| Formula | Symmetry | System | Functional | Result | lab value |
|---|---|---|---|---|---|
| Cd8SeTe7 | P-4m2 | - | PET-OMat-S (machine-learned potential) | K0 35 GPa | - |
| PtTe | R-3m | +1.2% uniaxial strain along [1-100] | N12-SX | computed Eg 0.0 eV | unstrained PtTe (R-3m): band gap = 0 eV (a metal, no gap) |
| CdSnZn2Te4 | C2/m | +3% biaxial strain in the (010) plane, other dimensions held | DFT (PBEsol) | N(E) within ~0.2 eV of EF 0.180 states/eV per atom; ⟨σ∥⟩ (tension positive) 3.384 GPa | - |
| W2IrRh | Cmmm | - | optB88-vdW | N(E) within ~0.2 eV of EF 0.516 states/eV per atom | - |